DFT results

With MACE-MPA-0 (machine-learned potential), we obtain for Cr9W4 [R-3m] (-1.6% (0001) biaxial strain) a mean atomic volume of 13 Å³ per atom.
Calculations on CaAgTeF [P4/nmm] (+0.5% uniaxial strain along [001]) with PBEsol yield a strain energy per atom of 0.056 meV atom⁻¹ and a uniaxial stress (tension positive) of 0.240 GPa.
Calculations on B1 zinc monoxide (uniaxial [001] strain of +0.75%) with PBEsol+D3 yield a calculated minimum vertical band gap of 2.158 eV. As measured, unstrained ZnO (adamantine, P63mc) has a band gap of 3.3 eV (300 K).
Calculations on CrPt3 [I4/mmm] (spins parallel) with TM yield a mean atomic volume of 14 Å³ per atom. In experiments on CrPt3 (Pm-3m), the volume is 14.52 Å³/atom (diffraction).
Calculations on HfNi2As2 [I4/mmm] with PET-OMat-S (machine-learned potential) yield a mean atomic volume of 15 Å³ per atom.
Calculations on La2O6SnSr [R3] (R3 atomic arrangement with 62% mixed pairs) with mBEEF (remark: doubtful: it includes the strain energy of another functional's geometry) yield a relative energy vs. the R3 ordering with 71% heteroatomic pairs of -9.519 meV atom⁻¹.
With SCAN, we obtain for AlBGaSb3 [Cm] a mean atomic volume of 25 Å³ per atom.
Calculations on orthorhombic Al6Mn with PBEsol+DMFT yield a max. long-lived d moment (PM state) of 0.223 Bohr magnetons, a maximum equal-time d-shell moment of 1.887 Bohr magnetons and a QP mass enhancement of 1.209.
With MS0, we obtain for AsTeU [P4/nmm] (+3% (001) biaxial strain) a DOS within ~0.2 eV of E_F of 1.039 states/eV per atom, a spin polarization near E_F of 82.30 %, a largest on-site spin moment of 2.351 Bohr magnetons, a strain energy per atom of 14.94 meV atom⁻¹ and a mean in-plane stress σ_∥ (positive = tensile) of 3.251 GPa. Experiment gives unstrained AsTeU (I4/mmm) an ordered moment of 1.29 μB (for U, neutron diffraction).
With SevenNet-0 (machine-learned potential), we obtain for Ge3AsO4F3 [P1] (remark: doubtful: it relaxed to a cell whose proportions differ from the given one's by over 8%) a formation energy per atom of -1.6 eV/atom.
With r2SCAN+D3(BJ), we obtain for C4S6 [P21/c] (remark: doubtful: it includes the strain energy of another functional's geometry) a formation energy per atom of 0.2 eV/atom.
With TPSS, we obtain for F6KRb2Ru [Fm-3m] a net magnetization of 0.1 Bohr magnetons per atom.